Calculated properties

CaBe5As4 (P-3m1) / DFT-PBEsol / mean atomic volume 15.3 A^3/atom
cubic Zn2AgZr (Fm-3m, no. 225) / DFT (r2SCAN) / mean atomic volume 16.6 A^3/atom
tetragonal NiPtCo2 (I4/mmm, no. 139) / DFT (r2SCAN) / mean atomic volume 12.0 A^3/atom
tetragonal Ni2Co2GeSi (P4mm, no. 99) / DFT (r2SCAN) / mean atomic volume 11.6 A^3/atom
hexagonal GaZnY (P63mc, no. 186), under 4 GPa pressure / MS1 / mean atomic volume 19.1 A^3/atom
Ta2W (P4/nmm) / DFT (r2SCAN) / mean atomic volume 17.2 A^3/atom
monoclinic InCuS2 (C2/m, no. 12) / DFT-PBEsol / mean atomic volume 22.5 A^3/atom; vs experimental value: InCuS2 (I-42d): volume = 21.22 Å³/atom (diffraction)
cubic Y2BaO4 (Fd-3m, no. 227) / GAM / mean atomic volume 18.1 A^3/atom